First-principles data

| Formula | Symmetry | Case | experimental value | Method | Result |
|---|---|---|---|---|---|
| Zr3Mn2Pd | P4/mmm | - | - | r2SCAN | energy of formation -0.20 eV per atom |
| rhombohedral Al3In2AsSb4 | R3m, rhombohedral | - | - | PBEsol | volume 29.9 Å³ per atom |
| rhombohedral HfSc2MgO6 | R-3, rhombohedral | - | - | r2SCAN+D3(BJ)-ATM | energy of formation -3.59 eV per atom |
| C40 tantalum digermanide | - | external pressure of 10 GPa | TaGe2 (P6222) at ambient pressure: volume 15.79 Å³/atom (diffraction) | LDA | volume 14.8 Å³ per atom |